With DFT (r2SCAN), we obtain for RhSb3 skutterudite (keeping the CoSb3 lattice) (remark: doubtful: the gap is so narrow that the bands may be crossed or inverted) a computed VBM–CBM gap of 0.1 eV.
With DFT (r2SCAN), we obtain for CSiO4 in P-3m1 a computed VBM–CBM gap of 2.4 eV.
Calculations on PbZrCa2O6 in P4/mmm with HSE06@PBE yield a computed VBM–CBM gap of 3.5 eV.
With HSE06@PBE, we obtain for ordered Ba0.5Sr0.5HfO3 in P4/mmm (biaxially strained by +3% in the (110) plane, cell otherwise fixed) a computed VBM–CBM gap of 5.2 eV.
With GW (G₀W₀@PBE), we obtain for NbYO4 in P-4m2 a computed VBM–CBM gap of 2.8 eV. As measured, NbYO4 (monoclinic fergusonite, C2/c) has a band gap of 4.56 eV (powder, 300 K, diffuse reflectance).
Calculations on AlB3P4 in Imm2 with PBE+D3(BJ) yield a computed VBM–CBM gap of 0.6 eV.
With GW (G₀W₀@PBE), we obtain for GaBN2 in Pmm2 a computed VBM–CBM gap of 3.7 eV.
Calculations on ordered Cd0.5Zn0.5S in P-4m2 (P-4m2-type ordering) with DFT (r2SCAN) yield a computed VBM–CBM gap of 1.8 eV.
Calculations on HfSrO3 in R3m with DFT (LDA) yield a computed VBM–CBM gap of 3.8 eV. In experiments on HfSrO3 (cubic perovskite, Pm-3m), the band gap is 6.1 eV.
Calculations on TaNbO5 in Pmn21 (+1% uniaxial strain along [010]) with HSE06@PBE yield a computed VBM–CBM gap of 4.0 eV.
Calculations on ordered Ga0.5Al0.5N in P3m1 (P3m1-ordered, unlike-pair fraction 38%) with HSE06@PBE yield a computed VBM–CBM gap of 4.1 eV.
With GW (G₀W₀@LDA), we obtain for inverse perovskite BaLiF3 a computed VBM–CBM gap of 10.2 eV. Experimentally, it has an optical gap of 10.08 eV (single crystal, VUV absorption edge).
With revPBE, we obtain for HfGeSi2O8 in P2 a computed VBM–CBM gap of 3.9 eV.
Calculations on PdPtSi in Pm with DFT-PBEsol yield a computed VBM–CBM gap of 0.0 eV.
Calculations on NiAs-type NiTe in P63/mmc with hybrid DFT (HSE06) yield a computed VBM–CBM gap of 0.0 eV.
With DFT (r2SCAN), we obtain for ordered AgTa0.5Nb0.5O3 in P4/mmm (keeping the K2TaNbO6 lattice) a computed VBM–CBM gap of 2.0 eV.
With HSE06+D3(BJ), we obtain for Hg3CdMg2O6 in R3 (biaxially strained by +2% in the (0001) plane, cell otherwise fixed) a computed VBM–CBM gap of 0.7 eV.
Calculations on ZrAs in P63/mmc (initialized in the wurtzite phase) with DFT (r2SCAN) yield a computed VBM–CBM gap of 0.0 eV.
With PBE+D3(BJ), we obtain for SnGe3Si2N8 in Pm a computed VBM–CBM gap of 2.0 eV.
Calculations on Li4GeO4 in P-1 with PBE0@PBE yield a computed VBM–CBM gap of 6.6 eV.
With HSE06@PBE, we obtain for ordered Cd0.5Zn0.5Se in P-4m2 a computed VBM–CBM gap of 1.7 eV. As measured, Cd0.5Zn0.5Se (alloy, F-43m) has a band gap of 2.1 eV (experimental value quoted from Adachi's 2009 compilation).
Calculations on diamond (C) (+3% equibiaxial strain in (001)) with r2SCAN+D3(BJ)-ATM yield a computed VBM–CBM gap of 3.3 eV. Experimentally, unstrained C (diamond, Fd-3m) has a band gap of 5.5 eV (bulk).
Calculations on LaKSTe in R3m with DFT-PBE yield a computed VBM–CBM gap of 1.8 eV.
With optB88-vdW, we obtain for ZrO2 in Ccce (keeping the TiO2 lattice) a computed VBM–CBM gap of 3.9 eV. In the lab, ZrO2 (phase not stated) shows a band gap of 5.8 eV (gate oxide).